Simulation summary

YPtZn(110) surface [No. 107], 7.5 Å thick layer by DFT (PBEsol) -> computed bandgap energy 0.00 eV
ZrSSe [P3m1], sheet, 3 layers by DFT-LDA -> computed bandgap energy 0.36 eV [experiment: bulk ZrSSe (alloy, P-3m1): band gap = 1.32 eV (optical absorption)]
Cs$_3$HBr$_2$(11$\bar{2}$0) surface [No. 187], 7.3 Å thick layer by HSE06@PBE -> computed bandgap energy 3.10 eV
HfZr$_2$S$_2$Se$_2$Te$_2$ [No. 5] by HSE06 hybrid DFT -> computed bandgap energy 0.74 eV
CsCl-type RuTi(110) surface, 12.9 Å thick layer by BLYP -> computed bandgap energy 0.00 eV [experiment: bulk RuTi (B2, Pm-3m): band gap = 0 eV (a metal, no gap)]
PtS2 [P-3m1], sheet, 2 layers by HSE06 hybrid DFT -> computed bandgap energy 1.50 eV [experiment: PtS2 (1T layered, P-3m1): band gap = 1.03 eV (few layers, film, 3.8 nm, 77 K, STS)]
ordered CuIn$_{0.5}$Al$_{0.5}$O$_2$(010) surface [No. 12], 7.7 Å thick layer by HSE06 hybrid DFT -> computed bandgap energy 1.29 eV
GaAlSb2 [R3m], (11-20) surface, 11.0 Å film by revPBE -> computed bandgap energy 0.67 eV